Computed values

monoclinic Ru4InCo [Pm, No. 6], on the lattice of CoInNi4 by DFT-r2SCAN → density of states within about 0.2 eV of the Fermi level 1.009 states/eV per atom
tetragonal NbTiN2 [P4/mmm, No. 123], -1.6% biaxial strain in the (001) plane by DFT-HSE06 → density of states within about 0.2 eV of the Fermi level 0.312 states/eV per atom, mean Fermi velocity 11.30 10⁵ m/s, mean in-plane stress, positive in tension -14.89 GPa
tetragonal Pb4SnCGe4 [I-4m2, No. 119] by DFT-HSE06 → density of states within about 0.2 eV of the Fermi level 0.162 states/eV per atom
tetragonal RhMnHf2 [P4/mmm, No. 123] by HSE12 → density of states within about 0.2 eV of the Fermi level 0.163 states/eV per atom
tetragonal Al5Co4Mo [P4/mmm, No. 123], +2.4% biaxial strain in the (001) plane by r2SCAN+SOC → density of states within about 0.2 eV of the Fermi level 0.637 states/eV per atom, mean in-plane stress, positive in tension 7.471 GPa
hexagonal Ga2Au3Sr [P6/mmm, No. 191] by DFT-HSE06 → density of states within about 0.2 eV of the Fermi level 0.347 states/eV per atom
orthorhombic CSi4 [Imm2, No. 44] by GFN1-xTB (tight binding) (remark: doubtful: the k-mesh, or the interpolation on it, may be too coarse) → density of states within about 0.2 eV of the Fermi level 0.059 states/eV per atom
trigonal IrLaSbO6 [P312, No. 149], on the lattice of LaTaSbO6 by LAK → density of states within about 0.2 eV of the Fermi level 0.182 states/eV per atom, spin polarisation near the Fermi level -98.29 %, largest spin moment on one atom 0.752 μB
orthorhombic Zn4CuO5 [Immm, No. 71] by BEEF-vdW → density of states within about 0.2 eV of the Fermi level 0.230 states/eV per atom, spin polarisation near the Fermi level -79.42 %, largest spin moment on one atom 0.567 μB
Ca2Pt2Hg [Immm] by HISS+SOC → density of states within about 0.2 eV of the Fermi level 0.334 states/eV per atom
B2 PdCu [Pm-3m] by DFT-PBEsol (remark: doubtful: the average over energy may be far from the value at the Fermi level itself, and can even change the other way) → density of states within about 0.2 eV of the Fermi level 1.032 states/eV per atom
HfZr3N4 [C2/m], -0.75% uniaxial strain along [100] by vdW-DF2 → density of states within about 0.2 eV of the Fermi level 0.355 states/eV per atom, energy relative to the unstrained cell 0.675 meV/atom, uniaxial stress, positive in tension -2.121 GPa
V2InO6 [C2/m], +0.75% biaxial strain in the (001) plane by DFT-PBEsol → density of states within about 0.2 eV of the Fermi level 0.377 states/eV per atom, spin polarisation near the Fermi level 89.16 %, largest spin moment on one atom 0.501 μB, energy relative to the unstrained cell 1.017 meV/atom, mean in-plane stress, positive in tension 2.195 GPa
L12 trinickel silicide, +2.4% shear strain between [110] and [001] by DFT-PBEsol → density of states within about 0.2 eV of the Fermi level 0.552 states/eV per atom, mean Fermi velocity 1.505 10⁵ m/s, energy relative to the unstrained cell 2.769 meV/atom, shear stress 3.551 GPa
tetragonal Au8Mo [I4/mmm, No. 139] by MS0 → density of states within about 0.2 eV of the Fermi level 0.656 states/eV per atom, spin polarisation near the Fermi level -2.07 %, largest spin moment on one atom 1.935 μB
Ag (metallic silver), +1.5% biaxial strain in the (110) plane by DFT-r2SCAN → density of states within about 0.2 eV of the Fermi level 0.260 states/eV per atom, mean Fermi velocity 14.66 10⁵ m/s, energy relative to the unstrained cell 3.270 meV/atom, mean in-plane stress, positive in tension 2.235 GPa
orthorhombic AlCu2Ni2Ti3 [Pmm2, No. 25] by DFT-r2SCAN → density of states within about 0.2 eV of the Fermi level 0.865 states/eV per atom
monoclinic Al5Cu2Co2Rh [C2/m, No. 12] by DFT-PBEsol → density of states within about 0.2 eV of the Fermi level 0.476 states/eV per atom
trigonal Mo2B (dimolybdenum boride) [P-31m, No. 162], on the lattice of Mo2C by GAM → density of states within about 0.2 eV of the Fermi level 0.539 states/eV per atom
tetragonal SnZn8 [I4/mmm, No. 139] by MS1 → density of states within about 0.2 eV of the Fermi level 0.279 states/eV per atom
monoclinic Mo2S3 (molybdenum(III) sulfide) [P21/m, No. 11], +0.5% uniaxial strain along [010] by DFT-r2SCAN → density of states within about 0.2 eV of the Fermi level 0.413 states/eV per atom
NpSe [Fm-3m] by LDA (VWN) → density of states within about 0.2 eV of the Fermi level 3.841 states/eV per atom, mean Fermi velocity 0.922 10⁵ m/s, spin polarisation near the Fermi level 83.84 %, largest spin moment on one atom 3.630 μB; vs measured: ordered moment 1.3 μB (for Np)
TaCu2 [I4/mmm] by DFT (LDA) → density of states within about 0.2 eV of the Fermi level 0.828 states/eV per atom, mean Fermi velocity 5.271 10⁵ m/s
orthorhombic PdPtCo2 [Pmmm, No. 47] by AM05 → density of states within about 0.2 eV of the Fermi level 1.209 states/eV per atom, mean Fermi velocity 3.003 10⁵ m/s, spin polarisation near the Fermi level -70.45 %, largest spin moment on one atom 1.816 μB
tetragonal PbZnCu2Se4 [I-42m, No. 121] by DFT (LDA) → density of states within about 0.2 eV of the Fermi level 0.306 states/eV per atom
TaPd3Si5 [Imm2] by DFT-PBEsol → density of states within about 0.2 eV of the Fermi level 0.522 states/eV per atom
hexagonal NiTiGe [P-62m, No. 189], +1.6% biaxial strain in the (10-10) plane by DFT-PBEsol → density of states within about 0.2 eV of the Fermi level 0.703 states/eV per atom, energy relative to the unstrained cell 5.797 meV/atom, mean in-plane stress, positive in tension 4.291 GPa
tetragonal dichromium boride, at 4.5 GPa by DFT (LDA) → density of states within about 0.2 eV of the Fermi level 0.841 states/eV per atom
Zr2V2CN3 [Cmmm] by DFT (LDA) → density of states within about 0.2 eV of the Fermi level 0.521 states/eV per atom
Ta2Pd3Au4 [C2/m] by r2SCAN-L → density of states within about 0.2 eV of the Fermi level 0.416 states/eV per atom
hexagonal molybdenum monophosphide, +3.6% shear strain between [11-20] and [0001] by DFT-HSE06 → density of states within about 0.2 eV of the Fermi level 0.288 states/eV per atom, mean Fermi velocity 7.844 10⁵ m/s, energy relative to the unstrained cell 10.97 meV/atom, shear stress 6.913 GPa
MnCo2Tl3 [P4/mmm] by DFT-HSE06 → density of states within about 0.2 eV of the Fermi level 0.337 states/eV per atom, spin polarisation near the Fermi level -9.32 %, largest spin moment on one atom 4.697 μB